HSE06 hybrid DFT run on Ca2Sr2SiGe [P-4m2], P = 1.5 GPa finished: cell length a = 5.183 Å, lattice parameter c = 7.321 Å, mass per unit volume = 3.007 g/cc, average nearest-neighbor distance = 3.170 Å, shortest Ca nearest-neighbour distance = 3.168 Å, distance from calcium to the furthest atom in its first coordination sphere = 3.177 Å
PET-OMat-S+D3(BJ) (machine-learned potential) run on C11H8BrN3O [P-1], P = 3 GPa finished: volume per atom = 9.0 Å³ per atom [expt.: C11H8BrN3O (P-1) at ambient pressure: volume 10.68 Å³/atom (120 K, diffraction)]
r2SCAN+D3(BJ) run on CaCuO2 [P21/m], at 4 GPa finished: mean density of states in a window of roughly ±0.2 eV centred on E_F = 0.229 states/eV per atom
WC run on Cd2Bi2O7 [C2/m] finished: computed E_g = 0.00 eV
PBEsol0 run on C3H3IO2 [Cmce] finished: computed direct gap E_g,dir = 4.420 eV
GGA-PBEsol run on tetragonal yttrium oxide chloride [P4/nmm] finished: mass per unit volume = 4.750 g/cc, average nearest-neighbor distance = 2.489 Å, cell length a = 3.864 Å, lattice parameter c = 6.574 Å, mean distance d_avg of the 4 nearest atoms from the Y site = 2.228 Å [expt.: a = 3.903, c = 6.597 Å (PbFCl type)]
SCAN+rVV10 run on diplatinum silicide (Pt2Si) [I4/mmm], +1.2% equibiaxial strain in (100) finished: computed E_g = 0.00 eV
GGA-PBEsol run on MnRu3 [Pmmn] finished: mean density of states in a window of roughly ±0.2 eV centred on E_F = 0.918 states/eV per atom
GGA-PBEsol run on Fe2AgMg3 [P4/mmm] finished: volume per atom = 15.6 Å³ per atom
rVV10 run on SnH3Cl [Cmc21] finished: formation energy from the elements = -0.13 eV/atom
DFT-LDA run on Ga5AlN2As4 [Cm], +3% uniaxial strain along [001], other dimensions held finished: computed E_g = 0.00 eV
r2SCAN meta-GGA run on Cr3Mg4Al4 [Cm] finished: mean distance d_avg of the 12 nearest atoms from the Mg site = 2.919 Å
SCAN run on Ca3RhO6 [Fm-3m] finished: mean density of states in a window of roughly ±0.2 eV centred on E_F = 0.732 states/eV per atom
MS-B86bl run on Pd2PtC2 [C2] finished: computed E_g = 0.00 eV
GGA-PBEsol run on Ti4InAs3 [P63/mmc], +1% equibiaxial strain in (11-20) finished: volume per atom = 18.0 Å³ per atom
GGA-PBEsol run on NaCuC2 [P4/mmm] finished: formation energy from the elements = 0.43 eV/atom
GGA-PBEsol run on BaFe2Si [P63/mmc] (remark: doubtful) finished: volume per atom = 19.8 Å³ per atom
GGA-PBEsol run on Er2SbSe [R-3m], on the lattice of Sc2SbSe finished: computed E_g = 0.00 eV
GGA-PBEsol run on CaPb3 [Pm-3m] (remark: doubtful) finished: mean density of states in a window of roughly ±0.2 eV centred on E_F = 0.493 states/eV per atom, average electron speed at the Fermi level = 4.935 10⁵ m/s
rev-vdW-DF2 run on Mo3SSe3Te2 [Cm] finished: mean distance d_avg of the 6 nearest atoms from the Mo site = 2.618 Å
r2SCAN meta-GGA run on Ag2CuAl2 [C2/m] finished: mean density of states in a window of roughly ±0.2 eV centred on E_F = 0.226 states/eV per atom
r2SCAN+D3(BJ) run on V2ReS6 [Cm] finished: volume per atom = 16.8 Å³ per atom
GGA-PBEsol run on HfAuZn4 [P6/mmm], uniaxially strained by -2.4% along [0001] finished: volume per atom = 15.2 Å³ per atom
rVV10 run on C2ZnN2Se2 [P21/c] finished: conduction-band effective mass = 1.12 m_0